Calculated properties

MACE-MPA-0 (machine-learned potential) predicts that the (100) face of monoclinic magnesium zinc oxide (Mg₅Zn₂O₇) [C2/m, No. 12] (9.4 Å thin film) has a surface energy of 1.1 J/m². WC gives a neutral missing aluminum atom (V_{Al}) (site 3 of 6) in trigonal Al₃AsSb₂ [P3m1, No. 156] (cell size N_atoms = 48) (remark: doubtful: the moment doesn't fit the electron count, so bands are partly filled on this k-mesh) a calculated gap between filled and empty levels of 0.000 eV. PBE+D3(BJ) predicts that a sheet of Bi2SSe2 [R-3m] (2 layers) has an ionization potential of 5.6 eV. r²SCAN gives a substitutional cadmium impurity at the zinc site (Cd_{Zn}) (site 2 of 2) in orthorhombic ordered Mg₀.₂₅Zn₀.₇₅Te [Pmm2, No. 25] (1-in-12 replacement) a substitution energy of 0.0 eV. r²SCAN predicts that C14 YOs₂ has a density of states within about 0.4 eV of the Fermi level of 0.873 states/eV per atom. PET-OMat-S+D3(BJ) (machine-learned potential) predicts that a substitutional indium impurity at the calcium site (In_{Ca}) in tetragonal lutetium calcium sulfide (Lu₂CaS₄) [I4₁/amd, No. 141] (1-in-4 replacement) has a substitution energy of 3.5 eV. LDA gives a two-dimensional (2D) nanosheet of monoclinic NbWS₂Se₂ [Cm, No. 8] (1 monolayer) (remark: doubtful: it includes the strain energy of another functional's geometry) an energy of formation of -0.8 eV per atom. PBE gives the (100) surface of InGaAl2N4 [I-4] (6.9 Å film) a surface energy of 2.4 J/m². PBEsol gives hexagonal ordered Ta₀.₅Nb₀.₅C(112̄0) [P6̄m2, No. 187] (9.1 Å thin film) a mean distance to the nearest neighbour of 2.151 Å, a distance between the film's outermost nuclei of 7.459 Å and a shortest distance between two atoms of 2.023 Å. PBEsol predicts that a substitutional manganese impurity at the iron site (Mn_{Fe}) in orthorhombic iron nickel boride (FeNiB₂) [Pmn2₁, No. 31] (with 25% manganese) has a density of states within about 0.4 eV of the Fermi level of 0.529 states/eV per atom, a spin polarisation near the Fermi level of -25.73 %, a net spin moment of the cell of 2.823 μB and a largest spin moment on one atom of 1.168 μB. r2SCAN+rVV10 gives C49-TiSi₂ a density of states within about 0.2 eV of the Fermi level of 0.245 states/eV per atom. r²SCAN gives orthorhombic Y₂Sc₃AlIn₂N₈ [Pmm2, No. 25] (remark: doubtful: the cell and its end members may not have kept one structure) an energy of mixing from Y2Sc3In3N8 and Y2Sc3Al3N8 in the Pmm2 structure of 5.464 meV/atom. rev-vdW-DF2 gives orthorhombic indium bromide (InBr) [Cmcm, No. 63] a volume of 32 Å³ per atom. When it is measured, the volume is 32.67 Å³/atom (diffraction). PET-OMat-S (machine-learned potential) gives hexagonal ordered Sn₀.₅Ge₀.₅ [P6₃mc, No. 186] an energy of formation of 0.0 eV per atom. PBE+D3(BJ) gives rhombohedral Hg₄CdSeTe₄(112̄0) [R3m, No. 160] (6.8 Å thin film) an electron affinity of 3.7 eV. PBEsol predicts that orthorhombic CdHg₅Zn₂S₄Se₄ [Amm2, No. 38] has an energy of mixing from Cd3ZnS2Se2 and Hg3ZnS2Se2 in the Pmm2 structure of 0.934 meV/atom.